Calculated properties

Q: What does MACE-MPA-0 (machine-learned potential) give for CdTiGa₂ [P4/mmm, No. 123]?
A: The bulk modulus B is 97 GPa.

Task: estimate the HSE06 result for Hf3Zr3Pt4Ni2 [Pm] (1 + 1 superlattice).
Answer: volume per atom 18.0 A^3/atom

Q: What does LDA give for ordered TiFe₂Al₀.₅Ga₀.₅ [P4/mmm, No. 123] (superlattice with 1/1 periodicity)?
A: The density of states within about 0.4 eV of the Fermi energy is 1.066 states/eV per atom, the spin polarization near E_F is -38.44 % and the largest atomic spin magnetic moment is 0.402 μ_B.

Task: estimate the r2SCAN+D3(BJ)-ATM result for TiZnGa [P6₃/mmc, No. 194].
Answer: volume per atom 14.9 A^3/atom

Q: What does PBEsol give for Zr₂Fe₃W [R-3m, No. 166]?
A: The magnetic moment is 0.26 Bohr magnetons per atom.

Q: What does PBEsol give for ZnGa₂S₄ (zinc thiogallate) [P-42m, No. 111]?
A: The volume per atom is 20.2 A^3/atom.

Task: estimate the PBEsol result for TiCo2Pt [P4/mmm] (remark: doubtful).
Answer: spin polarization near E_F -46.80 %

Task: estimate the PET-OMat-S (machine-learned potential) result for Mn₂CoNiSi₂ [P2₁/c, No. 14] (superlattice with 2/2 periodicity).
Answer: Hill-averaged shear modulus G_H 82.57 GPa, isotropic Young's modulus in the Voigt–Reuss–Hill (VRH) scheme 210.5 GPa, isotropic Poisson ratio (VRH) 0.275, polycrystalline longitudinal elastic wave velocity v_l 6.362 km/s, S-wave velocity of the polycrystalline material 3.547 km/s and Debye temperature from elastic constants 514.1 K

Task: estimate the PBEsol result for NbMo₅ [C2/m, No. 12].
Answer: S-wave velocity of the polycrystalline material 3.422 km/s and Debye temperature from elastic constants 455.1 K

Task: estimate the r2SCAN result for W₂IrRh [Pmma, No. 51] (superlattice with 1/1 periodicity).
Answer: average nearest-neighbor distance around Rh (CN = 12) 2.761 Å

Q: What does HSE06 give for ordered Ba₀.₅Sr₀.₅SnN₂ [P222₁, No. 17] (superlattice with 2/2 periodicity)?
A: The calculated band gap is 2.43 eV.

Q: What does r2SCAN give for ordered GaAs₀.₂₅P₀.₂₅Sb₀.₅ [R-3m, No. 166] (superlattice with 2/2 periodicity)?
A: The density of states within about 0.4 eV of the Fermi energy is 0.415 states/eV per atom.

Task: estimate the MACE-MPA-0 (machine-learned potential) result for Hf₂Pd₂Ni₂ZnGa [P-4m2, No. 115] (superlattice with 1/1 periodicity).
Answer: E_form -0.57 eV/atom

Task: estimate the r2SCAN result for LaYNi₂Au [Amm2, No. 38] (superlattice with 1/1 periodicity).
Answer: volumetric mass density 8.894 g cm⁻³, nearest-neighbor distance averaged over all atoms 2.632 Å, a 3.775 Å, cell parameter along the b axis 3.868 Å, unit cell dimension c 13.87 Å and average nearest-neighbor distance around La (CN = 10) 3.084 Å

Task: estimate the MVS result for CeAuGe [P6₃mc, No. 186] (remark: doubtful: the cells may be in different spin or electronic states, so their differences needn't come from the stated change).
Answer: magnetic moment 0.34 Bohr magnetons per atom

Q: What does PET-OMat-S (machine-learned potential) give for Nb2NiPtGe2 [Pmc21] (1 + 1 superlattice)?
A: The Debye temperature from elastic constants is 370.1 K.

Q: What does HSE06 give for KTaO₃ (KTO) [Pm-3m, No. 221] (remark: doubtful: two programs disagree under PBEsol)?
A: The calculated band gap is 3.47 eV.
Experimentally, it has a band gap of 3.62 eV (cubic perovskite, 286 K, second of two analyses of same data, Faraday effect).

Task: estimate the PET-OMat-S (machine-learned potential) result for ZrTiMo2Mg2C2 [P3m1] (1 + 1 superlattice).
Answer: volume per atom 15.6 A^3/atom

Q: What does WC give for HfZr₆In [P-6m2, No. 187]?
A: The density of states within about 0.4 eV of the Fermi energy is 1.042 states/eV per atom.

Task: estimate the PBEsol result for Zn2Cd2SeTe3 [R3m] (2 + 2 superlattice).
Answer: threshold energy for strong absorption (10 per micrometer) 2.188 eV, reflectance R at λ = 589 nm 31.11 %, refractive index at 589 nm 3.474, absorption index k at 589 nm 0.395, refractive index at 193 nm 1.436 and absorption index k at 193 nm 2.333

Task: estimate the r2SCAN+D4 result for montroydite (mercury(II) oxide) [Pnma, No. 62].
Answer: threshold energy for strong absorption (10 per micrometer) 2.829 eV, reflectance R at λ = 589 nm 21.77 %, refractive index at 589 nm 2.727, absorption index k at 589 nm 0.229, refractive index at 193 nm 1.805 and absorption index k at 193 nm 1.060
Experiment gives HgO (Pnma) a refractive index of 2.5 (293 K).

Q: What does LDA give for orthorhombic BTO?
A: The average electron effective mass is 0.66 m0.
As measured, BaTiO3 (phase not stated) has an electron mass of 10 m_e (smallest effective mass, slightly oxygen-deficient).

Task: estimate the HSE06 result for ScNbN₂ [R3m, No. 160].
Answer: E_form -1.70 eV/atom

Q: What does LDA give for fluorite-type platinum dialuminide [Fm-3m, No. 225]?
A: The E_form is -0.91 eV/atom.
Measurements on it find a formation enthalpy of -252 kJ/mol, or -0.8706 eV/atom (quoted from the de Boer and Pretorius compilations).